At the PBEsol level, antiperovskite K$_3$AuO shows an E$_f$ of -0.7 eV per atom.
According to HSE06@PBE, the (100) surface of KMgAs (space group P4/nmm) (6.9 Å film) has a CBM depth below vacuum of 2.9 eV.
According to PBEsol, a neutral N vacancy (site 4 of 8) in GeSi5N8 (space group Pm) (28-atom cell) (remark: doubtful) has a net spin magnetic moment per cell of 0.458 Bohr magnetons and a highest spin moment of any atom of 0.031 Bohr magnetons.
At the vdW-DF-cx level, the (010) surface of HfZrN2 (space group C2/m) (7.9 Å film) shows an average DOS within approximately ±0.2 eV of the Fermi level of 0.583 states/eV per atom.
According to PBE, Ti$_4$Ta$_2$NbVSi$_8$ (space group Cmmm) has a mean interatomic distance between niobium and its 12 nearest neighbouring atoms of 2.813 Å.
At the PET-OMat-S+D3(BJ) (machine-learned potential) level, a neutral vacant selenium site (Va$_\text{Se}$) (site 1 of 3) in ordered In$_{0.75}$Ga$_{0.25}$Se$_{0.75}$S$_{0.25}$ (space group P3m1) (relative to the pure elements, supercell of 32 atoms) shows an energy of formation of 2.1 eV.
At the LDA level, PdNi$_3$Si$_4$ (space group Pm) shows an average DOS within approximately ±0.4 eV of the Fermi level of 0.287 states/eV per atom.
According to GFN1-xTB (tight binding), ordered Ge$_{0.8}$Si$_{0.2}$ (space group C2/m) has a computed largest energy gap near the Fermi level of 0.218 eV and a computed E$_{gap}$ (HOMO-LUMO) of 0.218 eV. In experiments on Ge0.8Si0.2 (alloy, Fd-3m), the band gap is 0.86 eV (single crystal).
At the TPSS level, a neutral vacant fluorine site (Va$_\text{F}$) (next to 1 Mg and 2 Zn) in ordered Mg$_{0.5}$Zn$_{0.5}$F$_2$ (space group Cmmm) (24-atom supercell at -2% (001) epitaxial strain ({001} in tetragonal indexing), pure-element chemical potentials) (remark: doubtful: it includes the strain energy of another functional's geometry) shows an energy of formation of 5.8 eV.
According to PBE, NiFe$_2$Co (space group P$\bar{6}$m2) has a cell parameter a of 2.504 Å, a unit-cell parameter c of 8.311 Å, a density of 8.440 g/cm3, an average nearest-neighbour interatomic distance of 2.504 Å and a mean interatomic distance between iron and its 12 nearest neighbouring atoms of 2.517 Å.
At the LDA level, a freestanding sheet of Janus SnSSe (space group P3m1) (4-layer) (remark: doubtful) shows an ionisation energy of 5.8 eV.
At the PBEsol level, CaMgTe$_4$ (space group P2$_1$/c) shows a hole conductivity effective mass (directional harmonic mean) of 0.513 m₀ and an E$_{mix}$ (ref. MgTe$_2$ and CaTe$_2$, both Pa$\bar{3}$) of 5.922 meV per atom.
According to PBEsol, a scandium substitutional on titanium (Sc$_\text{Ti}$) in layered perovskite Sr$_2$TiO$_4$ (1/5 substitution) has a cell parameter a of 3.913 Å, a unit-cell parameter c of 12.52 Å, an average distance from the impurity site to the 6 nearest atoms of 2.054 Å and a change in cell volume per atom of 1.922 %.
At the LDA level, MnCr$_2$S$_4$ (space group I4$_1$/amd) shows a cell parameter a of 6.831 Å and a unit-cell parameter c of 9.743 Å.
According to PBEsol, ordered Mg$_{0.5}$Cd$_{0.5}$S$_{0.5}$Se$_{0.5}$ (space group Pmm2) has a cell parameter a of 4.163 Å, a b-axis length of 4.170 Å and a unit-cell parameter c of 5.825 Å.
According to PBEsol, the (110) surface of NbP (space group I41md) (8.2 Å film) has an average nearest-neighbour interatomic distance of 2.461 Å, a film thickness measured between the outermost atomic centers of 7.152 Å and a closest atom–atom distance of 2.380 Å.
According to PBEsol, beta-FeB (space group Pnma) has a magnetic moment per atom of 0.6 μ_B/atom. In experiments on FeB (Pnma), the saturation moment per atom is 0.55 μB (beta-FeB type, 4 K, magnetometry).
According to PBEsol, a carbon substitutional on nitrogen (C$_\text{N}$) (next to 1 Hf and 5 Ti) in ordered Hf$_{0.2}$Ti$_{0.8}$N (space group C2/m) (1/15 substitution) has an average DOS within approximately ±0.4 eV of the Fermi level of 0.376 states/eV per atom.
At the PBE level, a freestanding sheet of PdTaNbSe$_6$ (space group Cm) (layer number N = 1) shows a work function Φ of 5.2 eV.
At the PET-OMAD-S (machine-learned potential) level, an antimony substitutional on silicon (Sb$_\text{Si}$) (next to 3 C) in GeSi$_3$C$_3$Sn (space group P3m1) (1/12 substitution) shows an energy of substitution of 2.0 eV.
According to PBEsol+D3(BJ), a freestanding sheet of rhombohedral Bi$_2$Se$_3$ (space group R$\bar{3}$m) (layer number N = 1) has a CBM depth below vacuum of 5.1 eV.
According to PBE, a NbW$_2$CrP$_2$(110) slab (space group P4mm) (slab thickness = 4.5 Å) (remark: doubtful) has a surface energy of 1.7 J/m2.
According to PBE+D3(BJ), a neutral vacant sulfur site (Va$_\text{S}$) (next to 3 Nb) in ordered Ta$_{0.5}$Nb$_{0.5}$S$_2$ (space group P6$_3$/mmc) (supercell size: 36 atoms) has an average DOS within approximately ±0.4 eV of the Fermi level of 0.547 states/eV per atom.
According to LDA, an ordered Hf$_{0.5}$Ti$_{0.5}$N(10$\bar{1}$0) slab (space group P$\bar{3}$m1) (slab thickness = 10.5 Å) (remark: doubtful: it includes the strain energy of another functional's geometry) has a surface energy of 2.1 J/m2.